DFT results

| crystal | space group | system | functional | result | measured |
|---|---|---|---|---|---|
| rhombohedral Hf4MgSe8 | #166 | Zr_Hf (site 1 of 2), 1 out of 8 | PBEsol | DOS within ~0.4 eV of EF 0.324 states/eV per atom | - |
| cubic IrTa7 | #200 | neutral O_i, calculated in a cell of 32 atoms | PBEsol | DOS within ~0.4 eV of EF 0.812 states/eV per atom | - |
| monoclinic Sn3Ge4Si5 | #8 | In_Sn (next to 2 Ge, 1 Si and 1 Sn), 1 out of 6 | r2SCAN | DOS within ~0.4 eV of EF 0.101 states/eV per atom | - |
| tetragonal SnAg2Mg | #123 | Pb_Sn, 1 out of 8 | r2SCAN | DOS within ~0.4 eV of EF 0.283 states/eV per atom | - |
| monoclinic Al2In4N5As | #8 | - | MS1 | DOS within ~0.4 eV of EF 0.071 states/eV per atom | - |
| tetragonal Ti2Te | #139 | neutral H_i, calculated in a cell of 27 atoms | r²SCAN+SOC | DOS within ~0.4 eV of EF 0.788 states/eV per atom | - |
| rhombohedral In2Ni2Mg3 | #166 | - | AM05 | DOS within ~0.4 eV of EF 0.366 states/eV per atom | - |
| FeNi6Ga | P4/mmm | neutral Fe-on-Ni antisite (next to 2 Fe, 2 Ga and 8 Ni), 32-atom cell | r2SCAN | DOS within ~0.4 eV of EF 0.565 states/eV per atom; spin polarisation in the vicinity of the Fermi level -47.31 %; net spin magnetic moment per cell 27.71 μB; highest spin magnetic moment among all atomic sites 3.212 μB | - |
| trigonal CrTa2C3 | #164 | neutral Cr_Ta (site 1 of 3), calculated in a cell of 48 atoms | r²SCAN+rVV10 | DOS within ~0.4 eV of EF 0.307 states/eV per atom; spin polarisation in the vicinity of the Fermi level 23.39 %; net spin magnetic moment per cell 21.39 μB; highest spin magnetic moment among all atomic sites 2.394 μB | - |
| hexagonal PbGe5Se6 | #189 | - | PBEsol | DOS within ~0.4 eV of EF 0.213 states/eV per atom; highest Gamma-point phonon wavenumber of the calculated cell 171.6 1/cm | - |
| AlCu2Mn Heusler alloy | - | - | PBEsol | DOS within ~0.4 eV of EF 0.375 states/eV per atom; spin polarisation in the vicinity of the Fermi level -13.74 %; highest spin magnetic moment among all atomic sites 3.336 μB | ordered moment = 3.7 μB (for Mn, 77 K, neutron diffraction) |
| orthorhombic AlIr2Mg2 | #71 | - | LDA | DOS within ~0.4 eV of EF 0.392 states/eV per atom | - |
| monoclinic CaSb3 | #12 | neutral Va_Ca, calculated in a cell of 32 atoms | HISS | DOS within ~0.4 eV of EF 0.211 states/eV per atom | - |
| tetragonal Ag2YSr2 | #127 | In_Ag, 1 out of 12 | PBEsol | DOS within ~0.4 eV of EF 0.915 states/eV per atom | - |
| monoclinic Cu6Pd6Y | #12 | neutral B_i, calculated in a cell of 26 atoms | r²SCAN+D3(BJ) | DOS within ~0.4 eV of EF 0.323 states/eV per atom | - |
| orthorhombic Sn4AlAg3Sr2 | #21 | - | SOGGA | DOS within ~0.4 eV of EF 0.266 states/eV per atom | - |